First-principles data

- Ta₅Al₂C₃ (R3̄m): DFT-r2SCAN density of states within about 0.2 eV of the Fermi level 0.174 states/eV per atom
- Mg₂Co₂Sn (P4/mbm): DFT (LDA) (remark: doubtful: it includes the strain energy of another functional's geometry) energy of formation -0.07 eV/atom
- Cs₂NiCl₅ (P4/mmm): DFT-r2SCAN bulk modulus 14 GPa
- simple cubic Si: PET-OMAD-S (machine-learned potential) bulk modulus 99 GPa; vs expt.: Si (Fd-3m): bulk modulus 98.8 GPa (isothermal)
- In₃PtAu₂ (P4/mmm), keeping the Mg₃PtAu₂ lattice: DFT-r2SCAN calculated band gap 0.00 eV
- SrCuO₂ (Cmcm): DFT-r2SCAN volume 13.5 Å³/atom
- SrH₂ (P6₃/mmc): RPA@r2SCAN energy of formation -0.60 eV/atom; vs expt.: SrH2 (α, PbCl2 type, Pnma): formation enthalpy -177 kJ/mol, or -0.611 eV/atom (298 K)
- Cd₂CoC₁₀N₄O₈H₁₄Cl₄ (P1̄): DFT-r2SCAN (remark: doubtful) mean electron mass 5.27 m_e
- Ga3Al5PAs7 (Pm), -1.6% uniaxial strain along [001]: GLLB-SC calculated band gap 1.78 eV
- CaTcF₆ (R3̄), ε_biax = -1% in the (0001) plane: DFT-PBEsol lattice constant a 5.823 Å, lattice constant c 14.63 Å, density 2.922 g/cm³, mean distance to the nearest neighbour 1.963 Å, shortest distance from Tc to its first shell of neighbours 1.925 Å, longest distance from Tc to its first shell of neighbours 1.925 Å
- Sr₂TiNbO₆ (Fm3̄m): DFT-PBEsol Poisson's ratio (Hill average) 0.263, longitudinal speed of sound in a polycrystal 7.660 km/s, transverse speed of sound in a polycrystal 4.343 km/s, elastic Debye temperature 621.1 K
- In₅GaP₅As (Pmm2): DFT (LDA) calculated band gap 0.21 eV
- Ti2CoPt2CuAl2 (P-4m2), +4.5% shear strain between [001] and [100]: DFT (LDA) (remark: not the ground state) density of states within about 0.2 eV of the Fermi level 0.724 states/eV per atom, spin polarisation near the Fermi level -18.05 %, largest spin moment on one atom 1.008 μB
- CsH2PO4 (Fdd2): DFT-HSE06 volume 15.1 Å³/atom; vs expt.: CsH2PO4 (P21/m): volume 14.67 Å³/atom (diffraction)
- Nb₂Fe₃Sn₂ (R3m): PET-OMat-S (machine-learned potential) (remark: without LO-TO splitting) top optical phonon 265 cm-1
- TiGeO₄ (I4̄): DFT-r2SCAN onset of strong absorption (10 per μm) 4.999 eV, reflectance at 589 nm 6.683 %, refractive index at 589 nm 1.697, extinction coefficient at 589 nm 0.000, refractive index at 193 nm 2.181, extinction coefficient at 193 nm 0.745
- Mo₈Pd (I4/mmm): SevenNet-0 (machine-learned potential) bulk modulus 238 GPa
- SrMgO4 (C2), +1% biaxial strain in the (100) plane: DFT-PBEsol volume 12.3 Å³/atom
- A15 Nb3Ge (Pm-3n), -1.5% biaxial strain in the (111) plane, other dimensions held: DFT-r2SCAN calculated band gap 0.00 eV; vs expt.: unstrained Nb3Ge (A15, Pm-3n): band gap 0 eV (a metal, no gap)
- W₂Co₃Ni₃ (R32), ε_biax = +0.75% in the (0001) plane: DFT-r2SCAN lattice constant a 6.750 Å, lattice constant c 7.135 Å, density 12.75 g/cm³, mean distance to the nearest neighbour 2.357 Å, shortest distance from Co to its first shell of neighbours 2.305 Å, longest distance from Co to its first shell of neighbours 2.546 Å
- Ag₂PbSnO₄ (P6̄m2): PET-OMAD-S (machine-learned potential) volume 16.5 Å³/atom
- IrCuZnGa (I4̄m2): DFT (LDA) density of states within about 0.2 eV of the Fermi level 0.308 states/eV per atom, mean Fermi velocity 7.364 10⁵ m/s
- Ga₃AlN₃P (R3m), Cm ordered phase, 50% dissimilar pairs: DFT-r2SCAN energy relative to the R3m order 0.002 meV/atom
- Co₂Pt (C2/m), up-up-down-down spin configuration: MVS net moment 0.00 μB/atom
- NbO₂ (I4₁/amd), ε_biax = -1.5% in the (001) plane: AM05 calculated band gap 0.00 eV; vs expt.: unstrained NbO2 (I41/a): band gap 0.88 eV
- Hf5TiRh8In2 (P2/m), -2.4% biaxial strain in the (100) plane: DFT-r2SCAN volume 16.6 Å³/atom
- bcc Sn (Im-3m), at 1.5 GPa: vdW-DF2 volume 32.1 Å³/atom; vs expt.: Sn (I41/amd) at ambient pressure: volume 27.06 Å³/atom (298 K, diffraction)
- Fe2Pd6CuAg (Cm): v2-sregTM density of states within about 0.2 eV of the Fermi level 0.615 states/eV per atom, spin polarisation near the Fermi level -46.31 %, largest spin moment on one atom 3.109 μB
- Y₄ZnPdAu₂Al₈ (Cm), -1.5% strain applied along the [001] axis: PET-OMat-S (machine-learned potential) volume 19.2 Å³/atom
- La₆LuGaO (F4̄3m): SevenNet-0 (machine-learned potential) volume 30.0 Å³/atom
- ordered AlP₀.₅Sb₀.₅ (P1): DFT-HSE06 calculated band gap 1.35 eV
- BaSrCrNbO₆ (F4̄3m), ferromagnetic: DFT-HSE06 (remark: doubtful: it includes the strain energy of another functional's geometry) energy of formation -2.94 eV/atom